r²SCAN+rVV10 run on cubic AgNi4Se8 [#216] finished: computed VBM–CBM gap = 0.00 eV
PBE0 run on tetragonal Cd4SSeTe2 [#121] finished: computed lowest direct bandgap = 2.031 eV, median ħω of optical transitions = 6.195 eV
DFT-HSE06 run on orthorhombic As3Ga4InP2 [#44], under biaxial strain of -4.5% in the (001) plane finished: largest Ga–ligand distance in the first coordination shell = 2.415 Å, strain component in the direction normal to (001) = 3.764 %
BEEF-vdW run on trigonal MnTe4Ti [#164] finished: computed VBM–CBM gap = 0.00 eV
SCAN+rVV10 run on tetragonal N2OZr2 [#139], under biaxial strain of +2% in the (100) plane (remark: doubtful) finished: harmonic average of the effective mass of holes over crystal directions = 0.784 m0
DFT-r2SCAN run on tetragonal As2Cd [#98], under biaxial strain of -1.6% in the (100) plane finished: volume = 25.2 Å3/atom
DFT-PBEsol run on tetragonal FeNb2Ni9 [#123], constrained to the Zr2FeNi9 lattice finished: electronic DOS in a window of about ±0.4 eV centered on the Fermi energy = 1.163 states/eV per atom, spin polarization near the Fermi level = -26.27 %, largest local spin magnetic moment μ_spin = 3.029 Bohr magnetons
evGW0@r²SCAN run on trigonal In2O5Zn2 [#164], constrained to the Sc2Zn2O5 lattice finished: computed VBM–CBM gap = 2.72 eV [measured: In2O5Zn2 (phase not stated): band gap 2.9 eV (3.6e+20 carriers per cm³)]
LDA (VWN) run on CuAu-type NiPt, shear strain of +4.5% between the [001] and [100] directions finished: electronic DOS in a window of about ±0.2 eV centered on the Fermi energy = 1.772 states/eV per atom, mean carrier speed at the Fermi energy = 2.867 10⁵ m/s, spin polarization near the Fermi level = -31.82 %, largest local spin magnetic moment μ_spin = 0.584 Bohr magnetons [measured: unstrained Ni0.5Pt0.5 (alloy, Fm-3m): ordered moment 0.28 μB (for Ni, magnetic diffuse neutron scattering)]
DFT-PBEsol run on Pb3Ge2Sn [I-4m2] finished: electronic DOS in a window of about ±0.2 eV centered on the Fermi energy = 0.261 states/eV per atom, Voigt–Reuss–Hill shear modulus = 12.25 GPa, Hill Young's modulus E_H = 33.33 GPa, elastic constant C11 = 54.01 GPa, elastic constant C12 = 32.29 GPa, elastic constant C13 = 33.85 GPa
MS0 run on cubic LiNiSnY [#216] finished: volume = 17.1 Å3/atom
SG4 run on orthorhombic AgAuCuSn [#47] finished: lowest zone-centre optic mode frequency (negative when imaginary) = 57.95 cm⁻¹